[GGA-PBE] tetragonal Co3Pd2 (I4/mmm): N(E) within ~0.2 eV of E_F = 0.965 states/eV per atom, spin polarisation near the Fermi level = -70.14 %, maximum local spin moment = 1.911 Bohr magnetons
[GGA-PBEsol] orthorhombic Si2CGe (Pmn21), In_Si defect (3-fold site), doped with 12.5% indium: N(E) within ~0.4 eV of E_F = 0.096 states/eV per atom
[GGA-PBE] tetragonal Ca3BN3 (P4/mmm), (110)-oriented surface, d_slab = 10.1 Å: E_surf = 0.58 J/m²
[r²SCAN] B2 RuAl (Pm-3m), neutral Ru vacancy, 32-atom cell: mean radial shift ⟨Δr⟩ of the defect's first neighbours (negative if inward) = 0.020 angstrom, largest displacement magnitude among host-lattice atoms = 0.021 angstrom
[PBE+D3(BJ)] cubic MgCd3 (Pm-3m): N(E) within ~0.2 eV of E_F = 0.369 states/eV per atom, ⟨v_F⟩ = 11.86 10⁵ m/s
[GGA-PBE] orthorhombic InS (Pnnm): theoretical bandgap energy = 1.52 eV; vs measured: band gap 1.9 eV (single crystal, 300 K, optical measurements)
[GGA-PBE] alpha-Bi, (0001)-oriented surface, d_slab = 11.6 Å (remark: doubtful): N(E) within ~0.2 eV of E_F = 0.090 states/eV per atom
[MACE-MPA-0+D3(BJ) (machine-learned potential)] Ti2SiGeN4O2 (P1): volume = 14.7 A^3/atom
[GGA-PBE] trigonal Hf6NiSb2 (P31m), Ge_Sb defect, 1 of 6 replaced: N(E) within ~0.4 eV of E_F = 0.661 states/eV per atom
[rev-vdW-DF2] HfWN (P31m): N(E) within ~0.4 eV of E_F = 0.310 states/eV per atom
[r²SCAN] epsilon-FeSi-type NiSi, (001)-oriented surface, d_slab = 6.8 Å: E_vac − E_F = 4.67 eV; vs measured: NiSi (Pnma): work function 4.84 eV
[GGA-PBEsol] In (I4/mmm), (001) surface, 9.1 Å film (remark: doubtful: the k-mesh, or the interpolation on it, may be too coarse): N(E) within ~0.2 eV of E_F = 0.516 states/eV per atom
[GGA-PBE] SnSb, (100) film, about 15 Å thick, with Si for the outermost Sn: E_vac − E_F = 4.52 eV
[GGA-PBE] orthorhombic MgHg2ZnS4 (Pmm2) (remark: doubtful: it includes the strain energy of another functional's geometry): formation enthalpy = -0.63 eV/atom
[GGA-PBE] orthorhombic B3P2N (Cmc21): relative permittivity ε_r (electronic contribution, averaged over directions) = 8.448, long-wavelength index of refraction (isotropic average) = 2.907
[GGA-PBE] TaV4Cr (F-43m), Nb substituting for Ta, 1 in 4: a-axis lattice constant = 6.992 angstrom, ⟨d_NN⟩ (dopant site, 16-fold coordination) = 2.935 angstrom, atomic volume change ΔΩ/Ω_0 = 0.114 %